{"formula": "CH5NO2", "sg": "No. 7", "case": "at p = 4 GPa", "xc": "BEEF-vdW", "cell volume per atom [Å³ per atom]": 8}
{"formula": "Al3Cu3MoNb", "sg": "No. 25", "xc": "DFT-r2SCAN", "cell volume per atom [Å³ per atom]": 14}
{"formula": "C54 TiGe2", "case": "biaxially strained by -0.5% in the (010) plane", "xc": "rVV10+SOC", "cell volume per atom [Å³ per atom]": 16, "experimental value": "unstrained TiGe2 (Fddd): volume 15.97 Å³/atom (diffraction)"}
{"formula": "Co4Ni3Cu", "sg": "P2/m", "xc": "SevenNet-l3i5 (machine-learned potential)", "cell volume per atom [Å³ per atom]": 11}